Computed values

Task: estimate the r2SCAN result for monoclinic Tm2GaGe (space group P21/m, monoclinic) (remark: 4f moments left out).
Answer: net magnetic moment μ 0.0 μB/atom

Task: estimate the r2SCAN result for the (111) surface of In5Ge (space group Cmmm) (remark: perhaps lowered by a distortion).
Answer: surface energy 0.3 J/m2

Q: What does r2SCAN give for monoclinic Y2NbC2 (space group C2/c, monoclinic)?
A: The volume per atom is 17 A^3/atom.

Task: estimate the r2SCAN result for the (41-50) surface of Ca2Mg12Pt7 (space group P-6).
Answer: surface energy 1.1 J/m2

Task: estimate the the study of doping limits (r2SCAN, against HSE06's band edges) result for monoclinic KHo(CO3)2 (space group C2/c, monoclinic).
Answer: E_pin(p-type) − E_VBM 0.89 eV

Q: What does r2SCAN give for monoclinic Ra3Co2O7 (space group P2/c, monoclinic)?
A: The highest magnetic moment on any atom is 2.08 μ_B, the spontaneous magnetization is 0.00 T and the energy gain of the FM state over the most stable alternative spin configuration is -5 meV per magnetic atom.

Q: What does r2SCAN give for orthorhombic Y3GaO6(110) (space group Cmc21, orthorhombic) (remark: on (110), with the saddle 1.12 eV below the gas)?
A: The DFT-r2SCAN reaction barrier for H2O dissociation starting from the free molecule and clean surface is 0.00 eV.

Q: What does r2SCAN+rVV10 give for neutral v_S in rhombohedral CdAl4Sb4S (space group R3m, rhombohedral)?
A: The ΔM_tot per vacancy is 0.00 μ_B.

Task: estimate the PBEsol result for A15 Mo3Ir(221).
Answer: work function 4.4 eV

Task: estimate the B3LYP result for monoclinic CaZn3O4 (space group Cm, monoclinic).
Answer: calculated VBM–CBM gap 3.3 eV

Task: estimate the HSE06, as a correction to r2SCAN+rVV10 result for the (211) surface of cubic La2Zr2O7 (lanthanum zirconate) (space group Fd-3m, cubic) (remark: a learned potential puts a cut that couldn't be used 0.40 J/m² lower).
Answer: HSE06 ionisation potential (IP) for the lowest-energy facet 6.40 eV and depth of the HSE06 conduction band minimum below the vacuum level 0.81 eV

Q: What does r2SCAN give for Mn2RhSn3 (space group Cmmm)?
A: The highest magnetic moment on any atom is 3.66 μ_B, the spontaneous magnetization is 0.00 T, the magnitude of the spin polarization at the Fermi level is 0.00 % and the energy gain of the FM state over the most stable alternative spin configuration is -123 meV per magnetic atom.

Q: What does r2SCAN+rVV10 give for orthorhombic KBaAsO4 (space group Pnma, orthorhombic)?
A: The net magnetic moment μ is 0.0 μB/atom.

Q: What does r2SCAN give for orthorhombic LaCuGe2 (space group Cmcm, orthorhombic)?
A: The net magnetic moment μ is 0.0 μB/atom.

Q: What does LDA give for tetragonal Ni3Pt4Ga (space group I4/mmm, tetragonal)?
A: The average energy of a set of vacancies is 1.28 eV.

Q: What does r2SCAN+rVV10 give for orthorhombic Cs2Li2HfSe4 (space group C222, orthorhombic)?
A: The shear modulus is 13 GPa and the Young modulus is 31 GPa.

Task: estimate the r2SCAN result for orthorhombic Rh3Cd2Sn (space group Cmmm, orthorhombic).
Answer: volume per atom 16 A^3/atom

Q: What does r2SCAN+rVV10 give for orthorhombic Na2LiAlP2 (space group Ibam, orthorhombic)?
A: The K_0 is 42 GPa.

Task: estimate the HSE06 result for tetragonal RbIO4 (rubidium periodate) (space group I41/a, tetragonal).
Answer: net magnetic moment μ 0.0 μB/atom

Q: What does r2SCAN+rVV10 give for monoclinic KNa3WO5 (space group C2/m, monoclinic)?
A: The volume per atom is 14 A^3/atom.
Experiment gives KNa3WO5 (C2/m) a volume of 15.13 Å³/atom (diffraction).

Q: What does HSE06 give for beta-osmium tetraphosphide?
A: The E_f is -0.5 eV/atom.

Q: What does r2SCAN+rVV10 give for monoclinic BiIn7Se20(001) (space group Cm, monoclinic)?
A: The surface energy is 0.2 J/m2.

Q: What does r2SCAN give for rhombohedral Y2Fe17(10-11) (space group R-3m, rhombohedral)?
A: The surface energy is 1.9 J/m2.

Task: estimate the r2SCAN+rVV10 result for tetragonal Ga2SbSe(110) (space group P4/mmm, tetragonal).
Answer: surface energy 0.4 J/m2

Task: estimate the r2SCAN result for tetragonal Ta5Mo4 (space group I4/mmm, tetragonal).
Answer: calculated VBM–CBM gap 0.0 eV

Task: estimate the r2SCAN+U result for neutral v_O in monoclinic Lu2MnZrO6 (space group P21/c, monoclinic) (at the O-rich extreme).
Answer: defect formation enthalpy ΔH_f 6.6 eV

Task: estimate the HSEsol result for SrS3 (space group Aea2).
Answer: net magnetic moment μ 0.0 μB/atom

Task: estimate the HSE06 result for Rb2Sn2O3 (space group R-3m).
Answer: calculated VBM–CBM gap 1.6 eV

Q: What does LDA give for tetragonal ordered ZnTe0.2Se0.8(120) (space group I-4, tetragonal)?
A: The ionisation energy is 5.7 eV.

Q: What does HSE06 give for orthorhombic CuGeAsS (space group I212121, orthorhombic)?
A: The calculated VBM–CBM gap is 0.8 eV.

Task: estimate the r2SCAN result for orthorhombic Mn2CoGe(112) (space group Imm2, orthorhombic).
Answer: surface energy 1.2 J/m2

Task: estimate the r2SCAN result for α-calcium zinc phosphate.
Answer: volume per atom 13 A^3/atom